DFT results

Formula, Symmetry, System, Method, Remark, Result, experiment
zinc bromide (ZnBr2), "I41/acd, no. 142", -, PBE0, it relaxed far from the starting structure, lattice constant a 12.664 Å; lattice constant c 21.322 Å, "a = 11.434, c = 21.8 Å"
rubidium copper vanadium sulfide (RbCu2VS4), "Ama2, no. 40", geometry: r2SCAN, HLE17, -, calculated least direct gap 1.32 eV, band gap 1.45 eV (optical measurement)
smithsonite (ZnCO3), "R-3c, no. 167", -, "PBEsol, Reuss's bound at 300 K, on the crystal relaxed again in that", -, bulk modulus 117 GPa, bulk modulus 124 GPa
rutile MnF2, P42/mnm, -, RPBE, -, electronic permittivity 2.68, "electronic permittivity 2.25 (rutile, single crystal, along c, infrared reflectivity)"
BiTeCl, "P63mc, no. 186", -, revTPSS, -, formation energy -0.6 eV per atom, "formation enthalpy -165.2 kJ/mol (298 K, from decomposition vapour pressure data)"
K6Yb3P5S20, "C2/c, no. 15", -, PBE, -, formation energy -1.0 eV per atom, -
NaCl-type KBr, -, geometry: r2SCAN-rVV10, r2SCAN+rVV10 with independent particles and HSE06's gap, -, electronic permittivity 2.59, electronic permittivity 2.33 (NaCl type)
rutile CrO2, "P42/mnm, no. 136", -, LDA, -, lattice constant a 4.352 Å; lattice constant c 2.856 Å, "a = 4.41, c = 2.91 Å (tetragonal)"
beta-NaBH4, "P42/nmc, no. 137", -, PBEsol, "in the model cell's axes, which needn't be the real crystal's", elastic constant C11 42.6 GPa; elastic constant C12 8.5 GPa; elastic constant C13 11.8 GPa; elastic constant C33 45.5 GPa; elastic constant C44 9.4 GPa; elastic constant C66 9.0 GPa, -
CsPbI2Br, Pnma, -, vdW-DF2, -, lattice constant a 9.355 Å; lattice constant b 11.996 Å; lattice constant c 8.751 Å, -
Cs2CO3, "P21/c, no. 14", -, PBE, -, volume 23 Å³ per atom, volume 21.21 Å³/atom (diffraction)
barium bismuth indium selenide (Ba2BiInSe5), "Cmc21, no. 36", -, PBEsol, -, formation energy -1.2 eV per atom, -